Simulation summary

crystal & space group & system & functional & remark & result & expt. \\
\hline
CsLiCdO2 & P-1 & (010) surface, 5.6 Å film & BLYP+D3(BJ) & - & calculated band gap 1.63 eV & - \\
NbSn(001) & Cmcm, no. 63 & t_film = 4.4 Å & PBEsol & - & work function 4.25 eV & - \\
inverse Heusler Mn2CoGe & F-43m, no. 216 & - & PBEsol & doubtful & net moment 0.75 μB per atom & saturation moment per atom = 0.7475 μB (polycrystal, 5 K, SQUID) \\
LaScSe2(11-20) & R-3m, no. 166 & t_film = 7.9 Å & r2SCAN & - & work function 2.66 eV & - \\
AgLiCdSiSe2S2 & P1, no. 1 & - & MGGAC & doubtful & hole mass (harmonic mean over directions) 1.138 m_e & - \\
LiLa2TaO6(11-20) & R-3, no. 148 & t_film = 8.5 Å & r2SCAN & doubtful: the cells may differ in a second way, such as a distortion that only some of them made, so their differences needn't come from the stated change & electron affinity 2.36 eV & - \\
NaAgCl6 & P-1, no. 2 & - & BEEF-vdW & - & calculated widest gap near the Fermi level 1.637 eV; calculated gap between filled and empty levels 0.677 eV & - \\
Hf4C3Sb & P6_3/mmc, no. 194 & neutral C vacancy (site 1 of 2), 48-atom host supercell, chemical potentials taken from the elemental phases & r2SCAN & doubtful & defect formation energy 2.10 eV & - \\